Simulation summary

## trigonal cadmium diarsenide in No. 164
LDA+SOC results
density of states within about 0.2 eV of the Fermi energy: 0.354 states/eV per atom
⟨v$_F$⟩: 8.364 10⁵ m/s

## In2GaN2As in P3m1
PET-OMAD-S (machine-learned potential) results
G$_H$: 24.10 GPa
E$_{Hill}$: 66.40 GPa
elastic modulus C$_{11}$: 111.2 GPa
elastic modulus C$_{12}$: 68.75 GPa
elastic modulus C$_{13}$: 74.79 GPa
elastic modulus C$_{33}$: 175.1 GPa

## cubic HfIr$_7$ in No. 225
GGA-PBEsol results
remark: without LO-TO splitting
ω$_{max}$(Γ): 201 1/cm

## orthorhombic BaZn$_2$O$_3$ in No. 71
DSH results
theoretical lowest direct band-gap energy E$_{dir}$: 4.563 eV

## tetragonal K$_2$CdSnS$_4$ in No. 121, +1% (110) biaxial strain
r²SCAN results
minimum optical phonon frequency ω$_{min}$ at the Γ point (imaginary modes negative): 65.06 1/cm
orientationally averaged electronic relative permittivity ε$_r$,∞: 4.460
directionally averaged long-wavelength refractive index: 2.112

## tetragonal CsRbHfCl$_4$Br$_2$ in No. 119
r²SCAN0 results
remark: doubtful: the cell and its end members may not have kept one structure
energy relative to the composition-weighted average of Rb$_2$HfCl$_4$Br$_2$ and Cs$_2$HfCl$_4$Br$_2$ in their I4/mmm forms: 2.106 meV per atom

## Ga5N3As2 in R3m, +1% biaxial strain in the (10-10) plane
r²SCAN results
remark: without LO-TO splitting
ω$_{max}$(Γ): 633 1/cm

## rhombohedral KIrS$_2$ in No. 160, +3% axial strain in the [0001] direction
LDA results
minimum optical phonon frequency ω$_{min}$ at the Γ point (imaginary modes negative): 110.1 1/cm

## orthorhombic Rb$_2$PtSe$_2$ in No. 71, +3.6% (100) biaxial strain
B3LYP results
cell volume per atom: 33 Å³/atom

## hexagonal tricobalt nitride in No. 182, +1.5% axial strain in the [0001] direction
GGA-PBEsol results
minimum optical phonon frequency ω$_{min}$ at the Γ point (imaginary modes negative): 141.6 1/cm

## monoclinic NaHClBr in No. 8
PET-OMAD-S (machine-learned potential) results
E$_f$: -1.1 eV atom⁻¹

## cubic Ni$_4$Mg$_3$In$_5$ in No. 215
SOGGA results
cell volume per atom: 19 Å³/atom

## tetragonal LuCuOTe in No. 129
r²SCAN+D3(BJ)-ATM results
E$_f$: -2.0 eV atom⁻¹

## rhombohedral In$_2$Al$_5$As$_4$Bi$_3$ in No. 160, -0.8% axial strain in the [1-100] direction
r²SCAN results
cell volume per atom: 28 Å³/atom

## orthorhombic BaCd$_2$CuO$_4$ in No. 38
PBEsol+SOC results
density of states within about 0.4 eV of the Fermi energy: 0.267 states/eV per atom

## trigonal Sr$_2$CaO$_3$ in No. 164, +0.5% (0001) biaxial strain
r²SCAN results
remark: without LO-TO splitting
ω$_{max}$(Γ): 473 1/cm

## orthorhombic LaYCo in No. 71, -0.8% axial strain in the [100] direction
r²SCAN results
minimum optical phonon frequency ω$_{min}$ at the Γ point (imaginary modes negative): 56.07 1/cm

## A15 Cr$_3$Ge, -1% (001) biaxial strain
r²SCAN results
density of states within about 0.2 eV of the Fermi energy: 0.722 states/eV per atom
energy relative to the unstrained structure: 4.042 meV per atom
average of the two in-plane principal stresses (tension taken as positive): -5.643 GPa

## cubic ScMnFe$_4$ in No. 216
GGA-PBEsol results
E$_f$: -0.1 eV atom⁻¹

## rhombohedral Sc$_3$C in No. 167
SevenNet-0 (machine-learned potential) results
remark: without LO-TO splitting
ω$_{max}$(Γ): 539 1/cm

## Na3Mg2BiO6 in C2/m
LDA results
conduction-band effective mass: 0.40 m₀

## YScB4 in Pmma, 2 + 2 superlattice
GGA-PBEsol results
density of states within about 0.4 eV of the Fermi energy: 0.338 states/eV per atom
G$_H$: 172.9 GPa
E$_{Hill}$: 395.1 GPa
polycrystalline Poisson's ratio ν (Hill average): 0.143
polycrystalline longitudinal sound velocity: 9.592 km/s
S-wave velocity of the polycrystalline material: 6.193 km/s

## Tl2CdZnF6 in P4/mmm, -1.2% biaxial strain in the (001) plane
r²SCAN+SOC results
cell volume per atom: 15 Å³/atom

## Zn5S2SeTe2 in Cm, +2% biaxial strain in the (001) plane, other dimensions held
Stillinger-Weber (force field) results
minimum optical phonon frequency ω$_{min}$ at the Γ point (imaginary modes negative): 72.55 1/cm

## orthorhombic TiIrCu in No. 63, pressure: 5 GPa
HSEsol results
theoretical bandgap: 0.0 eV

## In5NAs4 in Imm2
HSE06 results
density of states within about 0.2 eV of the Fermi energy: 0.016 states/eV per atom

## ilmenite-type zinc metasilicate in No. 148, -0.75% axial strain in the [1-100] direction
GLLB-SC results
theoretical lowest direct band-gap energy E$_{dir}$: 6.649 eV

## WC-type vanadium(III) nitride
r²SCAN results
remark: doubtful
phonon contribution to the basal-plane electrical resistivity at 300 K: 19.45 uOhm cm
phonon contribution to the c-axis resistivity at 300 K: 21.56 uOhm cm
electron-phonon mass enhancement parameter λ: 0.056
electron mean free path at 300 K: 38.27 nm
measured: VN (Fm-3m): resistivity 85 μΩ cm (295 K, handbook value), electron–phonon coupling constant 0.54 (by McMillan's formula, Coulomb parameter 0.11); VN (fcc, Fm-3m): resistivity 85 μΩ cm

## Sc2OSeF2 in R-3m
r²SCAN results
cell volume per atom: 13 Å³/atom

## trigonal RuMoSi$_4$C$_6$ in No. 156
PET-OMat-S (machine-learned potential) results
bulk modulus K: 204 GPa

## cubic HfAuAl in No. 216
GGA-PBEsol results
remark: without LO-TO splitting
ω$_{max}$(Γ): 260 1/cm

## cubic Cu$_8$Se$_3$O in No. 216
GGA-PBEsol results
highest zone-center phonon frequency of the computed cell: 473.5 1/cm